Calculated properties

With LDA, we obtain for YLuSi$_2$O$_7$ [C2] an enthalpy of formation of -3.61 eV per atom. Calculations on GeSiC2 [P-6m2] (+1.5% uniaxial strain along [1-100]) with revPBE0 yield a computed energy band gap of 2.89 eV. Calculations on Cd3Sn2SeTe4 [I4mm] (on the lattice of Pb3Sn2SeTe4) with PBEsol (remark: doubtful: a control may not isolate what it is meant to, or may not be quite as described) yield a density of states within about 0.2 eV of the Fermi energy of 0.293 states/eV per atom. Calculations on La$_4$SeS$_3$At$_4$ [Cm] with rVV10 yield an enthalpy of formation of -1.95 eV per atom. With rVV10, we obtain for AlSF [P3m1] a max. Γ phonon freq. (computed cell) of 778.2 1/cm. Calculations on SrGaB$_2$O$_6$ [R-3] with optB88-vdW yield a density of states within about 0.2 eV of the Fermi energy of 0.722 states/eV per atom. With HSE06, we obtain for CsRbH2Cl4 [I422] an electron effective mass m* of 0.43 m₀. Calculations on BaCuSn [Imm2] with HSE06 (remark: doubtful: it includes the strain energy of another functional's geometry) yield an enthalpy of formation of -0.44 eV per atom. Experiment gives LiAlO2 (P41212) a formation enthalpy of -1190 kJ/mol, or -3.08 eV/atom (298 K, Kubaschewski's thermochemical tables). With PBEsol, we obtain for α-LiAlO$_2$ an enthalpy of formation of -2.83 eV per atom. Calculations on Ba$_5$Te$_3$SSe [Cm] with HSE06 yield a computed direct gap E$_g$,dir of 2.709 eV. Calculations on Na$_3$Hg$_2$In$_3$Te$_8$ [P-4] (at 1.5 GPa) with MACE-MPA-0 (machine-learned potential) yield a volume of 36.4 Å^3/atom. Calculations on Na$_3$Cu$_2$AuC$_6$ [C2/m] with PBEsol yield a B$_0$ of 47 GPa. With LDA, we obtain for Al4NAs2Bi [I-4] a lowest zone-centre optic mode frequency (negative when imaginary) of 86.57 1/cm. Calculations on Zn2ZrTiO6 [R3] with r²SCAN+rVV10 yield a hole effective mass m$_h$* harmonically averaged over directions of 2.651 m₀. In experiments on unstrained LaVO4 (I41/amd), a = 7.457, c = 6.548 Å (powder). Calculations on zircon-type LaVO$_4$ (uniaxially strained by +3% along [001]) with PBEsol yield an a-axis length of 7.356 Å, a unit-cell parameter c of 6.688 Å, a density of 4.659 g/cm^3, a ⟨d$_{NN}$⟩ of 1.838 Å, a minimum distance from V to its nearest neighbors of 1.719 Å and a longest V bond length in the first coordination shell of 1.719 Å. Calculations on TiTa$_2$Mn [P4/mmm] with RPA@r²SCAN yield an enthalpy of formation of -0.05 eV per atom. Calculations on SnSTe [P6$_3$mc] with HSEsol yield a computed energy band gap of 0.00 eV. Calculations on Ag4Zn2Al [Cmmm] with r2SCAN yield an enthalpy of formation of 0.01 eV per atom. With r2SCAN, we obtain for CuNb$_2$S$_5$O [P1] (uniaxially strained by +3% along [010]) an a-axis length of 4.951 Å, a lattice parameter b of 6.219 Å, a unit-cell parameter c of 7.430 Å, a density of 3.637 g/cm^3, a ⟨d$_{NN}$⟩ of 2.167 Å and a longest O bond length in the first coordination shell of 2.029 Å. Calculations on Y$_2$Ir$_2$Cu [Immm] (uniaxially strained by -3% along [010]) with HSE06 yield a density of states within about 0.2 eV of the Fermi energy of 0.458 states/eV per atom, an E$_{strained}$ − E$_{unstrained}$ of 6.189 meV/atom and a stress along the uniaxial loading direction (positive for tension) of -3.235 GPa. Experimentally, BaZnO2 (P3121) at ambient pressure has a volume of 17.00 Å³/atom (diffraction). With PBEsol, we obtain for BaZnO2 [Cmcm] (at 5 GPa) a volume of 14.5 Å^3/atom. Calculations on MgH$_4$O$_2$BrCl [Cm] with SOGGA11-X yield a computed direct gap E$_g$,dir of 7.345 eV. With HSEsol+SOC, we obtain for Hf$_2$ZrTi$_3$N$_6$ [C2/m] (at 12 GPa) a volume of 9.9 Å^3/atom. Calculations on cubic double perovskite Ba$_2$ScTaO$_6$ with r2SCAN (remark: without LO-TO splitting) yield a maximum zone-center phonon frequency (no LO-TO splitting) of 813 1/cm.